{"compound": "YScSi", "space_group": "I4/mmm", "method": "BEEF-vdW", "volume per atom [A^3/atom]": 23}
{"compound": "ZrIn₂Se₃", "space_group": "P2₁/m, monoclinic", "system": "(010) in-plane biaxial strain of +1.2%", "method": "r2SCAN+rVV10", "volume per atom [A^3/atom]": 28}
{"compound": "Al₃Co₃Nb₂", "space_group": "P4mm, tetragonal", "method": "PBEsol", "volume per atom [A^3/atom]": 13}
{"compound": "CoMn₂Ge", "space_group": "P4/mmm, tetragonal", "method": "optPBE-vdW", "volume per atom [A^3/atom]": 12}
{"compound": "Hf2MoSiC4", "space_group": "P3m1", "system": "P3m1 order with 20% unlike pairs", "method": "PET-MAD-S 1.6 (machine-learned potential)", "volume per atom [A^3/atom]": 14}
{"compound": "BaPd2Ga", "space_group": "Pmmn", "method": "r2SCAN", "volume per atom [A^3/atom]": 24}
{"compound": "CaSi2", "space_group": "I41/amd", "method": "r2SCAN", "volume per atom [A^3/atom]": 21, "lab value": "CaSi2 (P-3m1): volume = 22.25 Å³/atom (diffraction)"}
{"compound": "SO₂Cl₂", "space_group": "Fdd2, orthorhombic", "system": "under 2 GPa pressure", "method": "MACE-MPA-0+D3(BJ) (machine-learned potential)", "remark": "doubtful: it relaxed to a cell whose proportions differ from the given one's by over 8%", "volume per atom [A^3/atom]": 19}
{"compound": "1T-PdSe2", "space_group": "P-3m1", "system": "+1% uniaxial strain along [1-100]", "method": "HSE06", "volume per atom [A^3/atom]": 20, "lab value": "unstrained PdSe2 (Pbca): volume = 21.20 Å³/atom (diffraction)"}
{"compound": "N", "space_group": "C222₁, orthorhombic", "system": "under 2 GPa pressure", "method": "PET-OMAD-S+D3(BJ) (machine-learned potential)", "volume per atom [A^3/atom]": 16}
{"compound": "GaFe₆Ge", "space_group": "P4/mmm, tetragonal", "method": "SevenNet-0 (machine-learned potential)", "volume per atom [A^3/atom]": 12}
{"compound": "Bi₂OS₂", "space_group": "P4/nmm, tetragonal", "method": "MACE-MPA-0+D3(BJ) (machine-learned potential)", "volume per atom [A^3/atom]": 22}
{"compound": "beta-Cr2N", "space_group": "P-31m", "system": "+3% uniaxial strain along [1-100]", "method": "PBEsol", "volume per atom [A^3/atom]": 9, "lab value": "unstrained Cr2N (P-31m): volume = 9.97 Å³/atom (diffraction)"}
{"compound": "LuY₃S₄Te₂", "space_group": "P1̄, triclinic", "system": "P1̄ configuration, 36% heteroatomic pairs", "method": "PET-OMAD-S+D3(BJ) (machine-learned potential)", "volume per atom [A^3/atom]": 27}
{"compound": "β1-Ni₃Si", "method": "PBEsol", "volume per atom [A^3/atom]": 10}
{"compound": "Bi₄Pt₄Ti₃", "space_group": "I4̄2m, tetragonal", "system": "(100) in-plane biaxial strain of -1%", "method": "HSE06", "volume per atom [A^3/atom]": 22}
{"compound": "Cu₃Pd₅", "space_group": "P4/mmm, tetragonal", "method": "r2SCAN", "volume per atom [A^3/atom]": 14}
{"compound": "Pt5InGe", "space_group": "P4/mmm", "method": "HSE06", "volume per atom [A^3/atom]": 16}
{"compound": "UCsF₆", "space_group": "R3̄, rhombohedral", "method": "SevenNet-0 (machine-learned potential)", "volume per atom [A^3/atom]": 21, "lab value": "volume = 19.58 Å³/atom (diffraction)"}
{"compound": "rhombohedral Bi2Se3", "space_group": "R-3m", "system": "+1% uniaxial strain along [11-20]", "method": "PET-OMat-S+D3(BJ) (machine-learned potential)", "volume per atom [A^3/atom]": 28, "lab value": "unstrained Bi2Se3 (R-3m): volume = 28.38 Å³/atom (diffraction)"}
{"compound": "ZnTi₂N", "space_group": "P6₃/mmc, hexagonal", "method": "optB88-vdW", "volume per atom [A^3/atom]": 13}
{"compound": "NbTiSb", "space_group": "I4mm, tetragonal", "method": "HSEsol+SOC", "volume per atom [A^3/atom]": 18}
{"compound": "Ga₂MoTi₃", "space_group": "Cmmm, orthorhombic", "method": "r2SCAN-L", "volume per atom [A^3/atom]": 16}
{"compound": "Ga4Al2N5P", "space_group": "Cm", "system": "at 6 GPa", "method": "PBEsol", "volume per atom [A^3/atom]": 12}